First-principles data

| crystal | symmetry | expt. | method | volume [A^3/atom] |
|---|---|---|---|---|
| W₇Fe₈RuSi₈ (tungsten iron ruthenium silicide) | F-43m, #216 | - | DFT (r2SCAN) | 13.9 |
| K₅Mo₂O₈(OH)·H₂O | P2₁/m, #11 | - | DFT (r2SCAN) | 17.3 |
| Al₂Si₂Te₇ | C2, #5 | - | DFT (r2SCAN) | 33.7 |
| CsGa(SeO4)2 | P-3 | - | r2SCAN+rVV10 | 15.7 |
| WTeO₆ | Pn-3, #201 | - | r2SCAN+U+rVV10 | 12.3 |
| Fe₅Co₄Si (iron cobalt silicide) | R-3m, #166 | - | DFT (r2SCAN) | 11.2 |
| MgMoB₄ (magnesium molybdenum boride) | Pbam, #55 | - | DFT (r2SCAN) | 9.7 |
| SrGe | P212121 | SrGe (Cmcm): volume 28.46 Å³/atom (diffraction) | DFT (r2SCAN) | 28.6 |
| V₁₁O₁₇ (vanadium oxide) | R-3m, #166 | - | DFT (r2SCAN) | 12.8 |
| W₃Se₅S | Cmc2₁, #36 | - | DFT (r2SCAN) | 21.3 |
| PdGa₅Al₃O₁₄ (palladium gallium aluminum oxide) | R3, #146 | - | DFT (r2SCAN) | 10.1 |
| Lu₂TiO₅ (lutetium titanium oxide) | Cmcm, #63 | - | DFT (r2SCAN) | 14.0 |
| LiScTi₂N₄ (lithium scandium titanium nitride) | C2/m, #12 | - | hybrid DFT (HSE06) | 9.8 |
| Sr₅Nb₂O₁₀ (strontium niobium oxide) | P1, #1 | - | r2SCAN+rVV10 | 14.8 |
| RhCu12Ga3 | P4/mmm | - | DFT (r2SCAN) | 12.1 |
| Cd14TiSe16 | Pma2 | - | r2SCAN+rVV10 | 28.3 |
| Ba₅Sc₂NbO₉Br₂ | P4mm, #99 | - | r2SCAN+rVV10 | 18.0 |
| PbCd9Be10Te20 | I-4 | - | r2SCAN+rVV10 | 28.2 |
| L12 Cu3Al | Pm-3m | - | DFT (r2SCAN) | 12.1 |
| Hf₅Te₆ (hafnium telluride) | P-3m1, #164 | - | r2SCAN+rVV10 | 24.9 |
| KAgV2O6 | C2/c | - | DFT (r2SCAN) | 15.0 |
| Ba3Ta4O12 | P4/mmm | - | DFT (r2SCAN) | 13.9 |
| Y₂ScO₃(OH)Se | R-3m, #166 | - | r2SCAN+rVV10 | 13.8 |
| Th₂PO₂ | P-3m1, #164 | - | DFT (PBEsol) | 18.3 |
| SrGeTeO₆ | P312, #149 | volume 13.34 Å³/atom (diffraction) | DFT (r2SCAN) | 13.5 |
| BaPrAlO4 | P212121 | - | DFT (r2SCAN) | 14.7 |
| OsC₃O₃F₂ | P3₁, #144 | - | DFT (r2SCAN) | 20.1 |
| MgBeC (magnesium beryllium carbide) | P6₃/mmc, #194 | - | DFT (r2SCAN) | 9.5 |
| NaBaLaSiO₅ | Ima2, #46 | - | DFT (r2SCAN) | 14.5 |
| cobalt chromate | Cmcm, #63 | volume 11.92 Å³/atom (diffraction) | r2SCAN+U | 11.9 |
| diyttrium carbide | R-3m, #166 | volume 22.71 Å³/atom (diffraction) | DFT (LDA) | 21.6 |
| Sn₂TeBr₂ | R-3m, #166 | - | HSE06+D3 | 32.0 |